* jacobsite (manganese ferrite): r²SCANh calculated electronic band gap 1.11 eV [expt.: MnFe2O4 (Fd-3m): band gap 1.5 eV (nanostructure, 6 nm, diffuse reflectance)]
* tetragonal lanthanum oxychloride, on the r2SCAN structure: r²SCAN0 calculated electronic band gap 6.75 eV
* KNb3O8 in Cmcm, on the r2SCAN structure: DD-r²SCANH with spin-orbit coupling calculated electronic band gap 5.28 eV [expt.: band gap 3.7 eV (powder)]
* Tl6SI4 in #128, on the r2SCAN+rVV10 structure: LC-ωPBE calculated electronic band gap 5.97 eV [expt.: band gap 2.04 eV]